DFT results

## ordered MgTe0.25Se0.75 (#221)
BLYP+D3(BJ) results
mean atomic volume: 21.3 Å3/atom

## anticotunnite lithia, (001) plane strained biaxially by +2.4%
rigid-ion Morse (force field) results
mean atomic volume: 8.0 Å3/atom
lab value: unstrained Li2O (Fm-3m): volume = 8.19 Å³/atom (diffraction)

## zinc-blende magnesium telluride, under uniaxial strain of +2% in the [110] direction
PET-OMAD-S (machine-learned potential) results
mean atomic volume: 33.5 Å3/atom
lab value: unstrained MgTe (P63mc): volume = 32.42 Å³/atom (diffraction)

## TaAl2Cu (#123)
SG4 results
mean atomic volume: 14.6 Å3/atom

## CuCd2As2O8 (#2)
SevenNet-l3i5 (machine-learned potential) results
mean atomic volume: 14.6 Å3/atom

## Co5Al (#38)
r²SCAN results
mean atomic volume: 11.1 Å3/atom

## Cu7Si (Fm-3m), +1% uniaxial strain along [110]
PBEsol results
mean atomic volume: 11.4 Å3/atom

## LuTi2Co3 (#123)
r²SCAN results
mean atomic volume: 14.7 Å3/atom

## Ag2ScF5 (#71)
PET-MAD-S 1.6 (machine-learned potential) results
mean atomic volume: 14.4 Å3/atom

## MnP-type platinum monogermanide (#62), (001) plane strained biaxially by +3%
HSE12s results
mean atomic volume: 16.7 Å3/atom
lab value: unstrained PtGe (Pnma): volume = 16.14 Å³/atom (diffraction)

## Sr2ScWS3O3 (#8)
PBEsol results
mean atomic volume: 17.5 Å3/atom

## GaAl4P2As3 (#119), under uniaxial strain of -0.75% in the [110] direction
LAK results
mean atomic volume: 22.4 Å3/atom

## EuZn2GaSi (#107)
HSE06 results
mean atomic volume: 19.3 Å3/atom

## La3Ga2 (#139), (001) plane strained biaxially by +3%
WC results
mean atomic volume: 27.6 Å3/atom

## Zr2Sn3S10 (#164)
HSE06+D3(BJ) results
mean atomic volume: 21.6 Å3/atom

## α-TiPd
MACE-MPA-0 (machine-learned potential) results
mean atomic volume: 15.6 Å3/atom
lab value: TiPd (Pm-3m): volume = 16.08 Å³/atom (diffraction)

## BaGa2Se2Te2 (#66)
rev-vdW-DF2 results
mean atomic volume: 33.2 Å3/atom

## SrMgAl4 (#191), under uniaxial strain of +1% in the [11-20] direction
SCAN results
mean atomic volume: 22.3 Å3/atom

## NaAgF6 (#166), pressurized to 1.5 GPa
HSE06 results
mean atomic volume: 13.2 Å3/atom

## CsBaSbBr6 (#149)
PBEsol results
mean atomic volume: 44.9 Å3/atom

## Y6Pt3Al2Ga (#5)
PBEsol results
mean atomic volume: 22.4 Å3/atom

## Al4AsSb3 (R3m)
HSE06 results
mean atomic volume: 27.7 Å3/atom

## Ta4ZrNbW2Co4 (Amm2)
r2SCAN+SOC results
mean atomic volume: 15.2 Å3/atom

## Ag8CuNi (Cmmm)
PET-OMAD-S (machine-learned potential) results
mean atomic volume: 15.5 Å3/atom